At the PBEsol level, Mn2AuAl in Pmmm shows a magnetization M of 1.5 Bohr magnetons per atom.
According to PET-MAD-S 1.6 (machine-learned potential), a neutral Cu interstitial in Sn3C2Ge in P3m1 (24-atom cell, from the pure elements) has an E_f of 1.5 eV.
According to MACE-MPA-0 (machine-learned potential), v_Cd^× (site 6 of 6) in Cd3Se2Te in P3m1 (36-atom cell, from the pure elements) has an E_f of 2.3 eV.
At the r2SCAN+D3(BJ) level, CdCl2 in R-3m shows a formation enthalpy of -1.4 eV/atom. Measurements on CdCl2 (R-3m) find a formation enthalpy of -391 kJ/mol (298 K).
At the PBE+D3(BJ) level, a two-dimensional crystal of ScAgBr4 in P2/m (1 layer) shows a cleaving energy of 0.2 J/m2.
At the r2SCAN+rVV10 level, a sheet of WS2 in P63/mmc (1 layer) shows an E_vac − E_CBM of 3.8 eV. Measurements on WS2 (R3m) find an electron affinity of 3.62 eV (film, 1 layer, inverse photoemission with UPS).
According to PBE+D3(BJ), a sheet of Ge2WCrTe6 in R3 (2 layers) has an average nearest-neighbor distance ⟨d_NN⟩ of 2.605 Å, a thickness d from the bottommost to the topmost atom of 9.906 Å and a mean spacing of neighbouring layers of 6.460 Å.
According to GLLB-SC, 3C-SiC in F-43m has a calculated lowest direct bandgap of 5.610 eV. In experiments on it, the smallest direct gap is 5.8 eV (3C, X5v-X1c critical point transition, assigned with band calculation, reflectivity).